DFT results

crystal; space group; system; measured; method; remark; volume [Å³/atom]
NaAgS; Cmme; -; -; PBEsol+D3(BJ); -; 22
CdCuSi; F4̄3m; -; -; SevenNet-l3i5 (machine-learned potential); -; 18
ordered Hg₀.₅Zn₀.₅Te; I4̄2d; pressure: 4.5 GPa; -; DFT (r2SCAN); -; 29
CuAl₃Ga₂O₈; Imm2; -; -; MACE-MPA-0 (machine-learned potential); -; 10
HfTiSe₂Te₂; Pm; +0.5% equibiaxial strain in (100); -; rVV10; -; 27
AlRuPdIn; F4̄3m; -; -; DFT (r2SCAN); -; 15
Ti₂VSi₂; P4/mbm; -0.5% [110] uniaxial strain; -; hybrid DFT (HSE06); -; 14
GaGe₂Sb; I4̄2d; -; -; hybrid DFT (HSE06); -; 26
molybdenum dinitride (MoN₂); P6̄m2; -3% equibiaxial strain in (0001); -; OFR2; -; 9
AuAsO₂; P2₁/m; -; -; OFR2; -; 15
ordered Cs₀.₅Rb₁.₅Te; P4̄m2; -; -; DFT (r2SCAN); -; 54
AlB₂N₃; P4̄m2; +1.5% equibiaxial strain in (001); -; r2SCAN+D3(BJ); -; 7
ZrTe2; Fd-3m; -; -; DFT (r2SCAN); -; 32
In₂Ga₂AsSb₃; Cm; pressure: 3 GPa; -; DFT (r2SCAN); -; 29
cinnabar-type mercury oxide; -; -; HgO (Imm2): volume 16.13 Å³/atom (diffraction); MACE-MPA-0+D3(BJ) (machine-learned potential); -; 17
Zr₂TiSSe₅; Cm; -; -; DFT (LDA); -; 22
LaInF₆; Fm3̄m; -; -; BLYP; -; 22
ScKTe2; P-421m; -; -; hybrid DFT (HSE06); -; 35
Zr₂N₂Se; P6₃/mmc; pressure: 8 GPa; -; DFT (LDA); -; 14
ScIn3Bi2O4; Amm2; -; -; r2SCAN+rVV10; -; 18
MgCuAl; Imma; -; -; AM05; -; 16
α-Zn2V2O7; C2/c; -1.5% uniaxial strain along [001]; unstrained Zn2V2O7 (C2/m): volume 12.71 Å³/atom (diffraction); r2SCAN+rVV10; -; 13
Zn2SiO4; I-42d; at 6 GPa; Zn2SiO4 (R-3) at ambient pressure: volume 12.52 Å³/atom (diffraction); rigid-ion Morse (force field); doubtful: it relaxed to a cell whose proportions differ from the given one's by over 8%; 11
Bi3AlSe6; R3m; -; -; PET-OMAD-S+D3(BJ) (machine-learned potential); -; 25
LaCuSb; I41md; -; -; MS-PBEl; -; 24
CSi₃; R3m; -; -; DFT-PBEsol; -; 14
Zn2SeTe; Pmn21; -; -; Stillinger-Weber (force field); -; 26
NaLi₂LaSb₂; P3̄m1; -; -; DFT (r2SCAN); -; 25
Cs₂TiSe₃; Cmcm; -; -; AM05; -; 35
KAuSe2; P4/mbm; -; volume 27.16 Å³/atom (diffraction); hybrid DFT (HSE06); -; 29
K₂SnZn₂Te₄; C2/m; -; -; DFT (LDA); -; 30
HfZrCu; P4/nmm; -; -; MACE-MPA-0 (machine-learned potential); -; 19